Calculated properties

spinel CdAl2O4 (space group Fd-3m), -0.8% uniaxial strain along [001] by HSE06@PBE → calculated minimum direct energy gap 4.408 eV
chalcopyrite LiInTe2 (space group I-42d) by PBE+D3 → average volume per atom 32.4 A^3/atom
Sb2S3 (space group R-3m), -1% biaxial strain in the (0001) plane by rVV10 → calculated minimum direct energy gap 0.312 eV [lab value: unstrained Sb2S3 (Pnma): smallest direct gap = 1.72 eV (single crystal, optical absorption)]
SiAl5 (space group C2/m) by DFT (PBEsol) → average volume per atom 15.8 A^3/atom
LuTaO4 (space group I-4m2) by DFT (PBE) (remark: doubtful: it includes the strain energy of another functional's geometry) → formation enthalpy -3.12 eV/atom
monoclinic CsHSO4 by PBEsol+D3(BJ) → calculated minimum direct energy gap 5.630 eV
LiCu4BiO4 (space group C2), ε_biax = -1% in the (001) plane by DFT (PBEsol) → average volume per atom 13.1 A^3/atom
defect stannite ZnGa2S4 by HSE06@PBE → calculated E_gap 2.81 eV
demicheleite-(Br) (BiSBr) (space group Pnma), -3% biaxial strain in the (100) plane by PET-OMAD-S+D3(BJ) (machine-learned potential) → average volume per atom 24.0 A^3/atom [lab value: unstrained BiSBr (Pnma): volume = 26.00 Å³/atom (diffraction)]
AgCdCoF6 (space group P-31c) by r2SCAN meta-GGA → net magnetization 0.44 Bohr magnetons per atom
zinc-blende TiC (space group F-43m) by WC → arithmetic mean of the Voigt and Reuss shear moduli 34.51 GPa, Young's modulus (Voigt–Reuss–Hill average) 97.12 GPa, elastic tensor component C11 196.1 GPa, elastic tensor component C12 163.6 GPa, elastic tensor component C44 56.80 GPa [lab value: TiC (Fm-3m): shear modulus = 193.1 GPa, Young's modulus = 448 GPa (bulk value)]
Mo4SSe7 (space group Pm), +3% equibiaxial strain in (001), other strain components zero by PET-MAD-S 1.6+D3(BJ) (machine-learned potential) → strain energy Es 21.11 meV/atom, average in-plane stress (σxx + σyy)/2 (tensile > 0) 5.339 GPa
rocksalt ZrN (space group Fm-3m) by optB88-vdW → bulk modulus 254 GPa [lab value: bulk modulus = 248 GPa]
SbFeNi2O6 (space group R3) by WC (remark: doubtful) → electronic DOS in a window of about ±0.2 eV centered on the Fermi energy 0.399 states/eV per atom, spin polarization ratio near the Fermi energy -99.93 %
TiTa7Al2C6 (space group P3m1), ε_biax = -1% in the (0001) plane by r2SCAN meta-GGA → average volume per atom 12.6 A^3/atom
Pt2HgS3 (space group P-3m1) by DFT (PBEsol) → average volume per atom 18.7 A^3/atom
Li3TaSe2Te2 (space group Cmm2) by DFT (PBEsol) → density ρ 3.979 g/cm³, mean NN distance 2.518 Å, lattice constant a 8.633 Å, b-axis lattice constant 9.345 Å, c-axis lattice parameter 6.362 Å, mean Li-site bond distance (CN = 6) 2.852 Å
InBi (space group Pmmn), -3% equibiaxial strain in (001), other strain components zero by PET-OMAD-S (machine-learned potential) (remark: without LO-TO splitting) → maximum zone-center phonon frequency (no LO-TO splitting) 145 cm-1
HgZnPI (space group Pmm2), ε_biax = -2% in the (001) plane by DFT (PBEsol) (remark: doubtful) → reciprocal of the direction-averaged inverse hole effective mass 0.336 mₑ
Zn3S2Se (space group Imm2) by PET-OMat-S (machine-learned potential) → arithmetic mean of the Voigt and Reuss shear moduli 31.52 GPa, Young's modulus (Voigt–Reuss–Hill average) 81.23 GPa, νH 0.288, aggregate compressional wave velocity VP 4.902 km/s, vt (polycrystal) 2.673 km/s, Debye temperature (elastic) 320.3 K
In2GaPAs2 (space group Imm2) by vdW-DF-C09 → formation enthalpy -0.20 eV/atom
CaMnBi2 (space group P4/nmm), [110], [001] shear strain component = +3% by DFT (PBE) (remark: not the ground state) → mean NN distance 3.051 Å, minimum distance from Mn to its nearest neighbors 2.814 Å, maximum first-shell Mn–neighbour separation r_max 2.814 Å
PtPd2NiSi4 (space group Pm), ε_biax = +2% in the (001) plane by DFT (PBE) → average volume per atom 14.8 A^3/atom
K2AuInCl6 (space group Fm-3m) by LAK (remark: doubtful: it includes the strain energy of another functional's geometry) → formation enthalpy -1.54 eV/atom